Calculated properties

- ordered Cs0.25K0.25Rb0.5MgBi (I4mm), at the lattice parameters of CsKRb2Mg4Sb4: GGA-PBEsol lowest q = 0 optical phonon frequency ν_opt (minus sign if imaginary) 50.11 cm-1
- IrMoTa2 (Fm-3m): PET-MAD-S 1.6 (machine-learned potential) heat of formation -0.44 eV atom⁻¹
- Al3NiSc3Si2 (P-62m): MACE-MPA-0 (machine-learned potential) (remark: without LO-TO splitting) highest optical phonon frequency at Γ 336 cm-1
- MnW5Si2 (P-4m2): MACE-MPA-0 (machine-learned potential) cell volume per atom 14.5 Å³ per atom
- GaZnIr2 (P4/mmm), at the lattice parameters of Ir2ZnAl: GGA-PBEsol DOS within ~0.2 eV of EF 0.210 states/eV per atom, average band velocity magnitude at EF 10.16 10⁵ m/s, Drude ħω_p (rms average over x, y and z) 6.774 eV, intraband plasma energy for polarisation parallel to the basal plane 6.852 eV, intraband plasma energy for polarisation parallel to the c axis 6.614 eV, orientation-averaged ρλ product 11.12 10⁻¹⁶ Ω m²
- BeLiAs (P63mc): r²SCAN cell volume per atom 13.4 Å³ per atom [experiment: BeLiAs (P4/nmm): volume = 14.57 Å³/atom (diffraction)]
- TaRuAs (F-43m): LDA B0 220 GPa
- Mo2Ti (Fd-3m): HSEsol cell volume per atom 16.2 Å³ per atom
- Y5Co4Cu (P4/mmm): r²SCAN (remark: without LO-TO splitting) highest optical phonon frequency at Γ 194 cm-1
- Ir4NiSi2 (R-3m), +1.5% biaxial strain in the (0001) plane: rMGGAC calculated band-gap energy 0.00 eV
- Sr5BaSe2Te4 (C2/m): GGA-PBEsol εs 12.2
- Pb3Cl3I2Br (R3): r2SCAN+rVV10 crystallographic density Dx 5.558 g/cm³, average nearest-neighbor distance 2.984 angstrom, lattice constant a 7.669 angstrom, unit-cell parameter c 18.68 angstrom, average distance from I to its 3 nearest neighbors 3.220 angstrom, average distance from Br to its 3 nearest neighbors 3.047 angstrom